First-principles data

Hg₄ZnS₅ in #119 / HSE06 / calculated lowest direct bandgap: 0.792 eV
NaGaO₂ in #122, under biaxial strain of -1% in the (100) plane / RS-DDH / calculated lowest direct bandgap: 5.998 eV
cubic spinel ZnGa₂O₄, -1.5% [111] uniaxial strain / OFR2 / calculated lowest direct bandgap: 2.729 eV
h-BN in P63/mmc, at 4 GPa / DD-RSH-CAM / calculated lowest direct bandgap: 6.779 eV [observed: BN (hexagonal layered, P63/mmc): smallest direct gap 6.36 eV (film, 300 K, photocurrent excitation spectroscopy)]